Simulation summary

Within rev-vdW-DF2, monoclinic ordered W0.25Mo0.75O3 [Pm] ((001) plane strained biaxially by +0.75%) is found to have a lattice constant a of 3.898 Å, a lattice constant b of 3.749 Å, a lattice constant c of 14.00 Å, a density of 5.385 g/cm³, a mean distance to the nearest neighbour of 1.780 Å and a shortest distance from W to its first shell of neighbours of 1.711 Å.

Within SevenNet-l3i5+D3(BJ) (machine-learned potential), trigonal ScInGa2O6 [P-3m1] is found to have an elastic constant C44 of 94.61 GPa, a Poisson's ratio (Hill average) of 0.315, a longitudinal speed of sound in a polycrystal of 6.973 km/s, a transverse speed of sound in a polycrystal of 3.627 km/s and an elastic Debye temperature of 536.3 K.

Within DFT-PBEsol, tetragonal ordered Cd0.5Hg0.5O [P4/mmm] (+2.25% [100] uniaxial strain) is found to have a density of states within about 0.2 eV of the Fermi level of 0.165 states/eV per atom, a mean Fermi velocity of 3.728 10⁵ m/s, an energy relative to the unstrained cell of 1.685 meV/atom and a uniaxial stress, positive in tension of 1.858 GPa.

Co2GeSi [P21] (+1% uniaxial strain along [100]) was studied in DFT-PBE, where its calculated band gap equals 0.0 eV.

trigonal InSbO4 (indium antimonate) [P3_121] was studied in DFT-PBEsol, where its density equals 5.015 g/cm³, its mean distance to the nearest neighbour equals 1.923 Å, its lattice constant a equals 5.228 Å, its lattice constant c equals 12.61 Å and its mean distance from the Sb site to its 4 nearest neighbours equals 1.898 Å. Measurements on InSbO4 (monoclinic) find a density of 6.89 g/cm³.

TiTaRu2 [P4/mmm] (+4.5% shear strain between [100] and [001]) was studied in DFT-PBE, where its density of states within about 0.2 eV of the Fermi level equals 0.772 states/eV per atom, its mean Fermi velocity equals 3.224 10⁵ m/s, its energy relative to the unstrained cell equals 8.473 meV/atom and its shear stress equals 3.968 GPa.

Within PET-MAD-S 1.6 (machine-learned potential), rhombohedral Ta2NbW2C5 [R-3m] ((0001) plane strained biaxially by +1.5%) is found to have an energy relative to the unstrained cell of 6.248 meV/atom and a mean in-plane stress, positive in tension of 6.156 GPa.

monoclinic WCr3O12 [Pm] was studied in vdW-DF-cx, where its hole mass (harmonic mean over directions) equals 2.269 m_e.

Within DFT-PBE, monoclinic ordered Hf0.5Zr0.5N [C2/m] is found to have a shortest distance from N to its first shell of neighbours of 2.268 Å and a longest distance from N to its first shell of neighbours of 2.308 Å.

Within DFT-r2SCAN, monoclinic ordered Ge0.375Si0.625 [Cm] is found to have a calculated smallest direct gap of 0.687 eV.

orthorhombic TiTa [Cmmm] was studied in PET-MAD-S 1.6 (machine-learned potential) (remark: doubtful: it relaxed to a cell whose proportions differ from the given one's by over 8%), where its energy relative to the P-6m2 structure equals -59.95 meV/atom.

B2 FeCo was studied in DFT-PBE, where its net moment equals 2.3 μB/atom. When it is measured, the saturation moment per atom is 2.4 μB (nearly complete atomic order).

trigonal ScBN2 [P3m1] was studied in PET-OMat-S (machine-learned potential), where its energy of formation equals -0.7 eV/atom.

orthorhombic Cs3Ti2CrF12 [Amm2] was studied in PET-OMat-S (machine-learned potential), where its bulk modulus equals 23 GPa.

hexagonal Co2Si (dicobalt silicide) [P-62m] was studied in DFT-PBEsol, where its net moment equals 0.5 μB/atom.

Within PET-OMAD-S (machine-learned potential), rhombohedral YSc4In2N7 [R3m] is found to have an elastic constant C44 of 96.38 GPa, a Poisson's ratio (Hill average) of 0.245, a longitudinal speed of sound in a polycrystal of 7.569 km/s, a transverse speed of sound in a polycrystal of 4.396 km/s and an elastic Debye temperature of 634.7 K.

rhombohedral SnCdSe2 [R-3m] (in the unit cell of SnHgSe2) was studied in DFT-r2SCAN (remark: doubtful), where its density of states within about 0.2 eV of the Fermi level equals 0.045 states/eV per atom.

Within TPSS, monoclinic AgCu2Ge [Pm] (remark: doubtful: it includes the strain energy of another functional's geometry) is found to have an energy of formation of 0.1 eV/atom.

rhombohedral VAl3O6 [R3] was studied in DFT-PBE, where its lattice constant a equals 4.892 Å, its lattice constant c equals 13.32 Å, its density equals 4.111 g/cm³, its mean distance to the nearest neighbour equals 1.890 Å, its shortest distance from Al to its first shell of neighbours equals 1.862 Å and its longest distance from Al to its first shell of neighbours equals 2.027 Å.

Within PET-OMat-S (machine-learned potential), rhombohedral MnCoTi2O6 [R3] (remark: not the ground state) is found to have a bulk modulus of 160 GPa.

Within PW91, cubic NaI (sodium iodide) [Fm-3m] ((110) plane strained biaxially by +0.8%) is found to have a volume of 35 Å³/atom. Measurements on unstrained NaI (Fm-3m) find a volume of 33.90 Å³/atom (diffraction).

Within HSE06@PBE, monoclinic ordered Ge0.5Si0.5O2 [P2] (-1.5% uniaxial deformation along [001], cell otherwise fixed) is found to have a calculated band gap of 6.4 eV.

Within PET-OMat-S (machine-learned potential), a sheet of Zn2NBr is found to have a lowest optical phonon at the zone centre (negative if imaginary) of 68.57 cm⁻¹.

A sheet of Mo2S3Se was studied in HSE06@PBE (remark: doubtful), where its electron affinity equals 3.4 eV.

Within SevenNet-l3i5 (machine-learned potential), cubic Ta6AlSi [Pm-3] is found to have a shear modulus (Hill average) of 68.68 GPa, a Young's modulus (Hill average) of 182.3 GPa, an elastic constant C11 of 304.7 GPa, an elastic constant C12 of 111.2 GPa, an elastic constant C44 of 54.47 GPa and a Poisson's ratio (Hill average) of 0.327.

monoclinic Na4SiCO6 [C2] was studied in WC, where its energy of formation equals -1.9 eV/atom.

cubic Au3Zn [Pm-3m] was studied in r2SCAN+rVV10, where its volume equals 17 Å³/atom. Experiment gives Au3Zn (Cmce) a volume of 16.26 Å³/atom (diffraction).

Within DFT (LDA), tetragonal LiH2N [P-42_1m] (remark: doubtful: it includes the strain energy of another functional's geometry) is found to have an energy relative to the I-4 structure of 8.65 meV/atom.

MgNd [P4/mmm] (+2% biaxial strain in the (001) plane) was studied in PET-OMat-S (machine-learned potential), where its volume equals 30 Å³/atom. Measurements on unstrained MgNd (Pm-3m) find a volume of 28.76 Å³/atom (diffraction).

orthorhombic ordered GeS0.5Se0.5 [Pmn2_1] was studied in DFT-PBEsol, where its mean electron mass equals 0.27 m_e.

Within DFT (LDA), CdIn2SnO6 [P-6m2] is found to have a volume of 13 Å³/atom.

orthorhombic ordered Ga0.5Al0.5 [Aem2] was studied in MACE-MPA-0 (machine-learned potential), where its bulk modulus equals 57 GPa.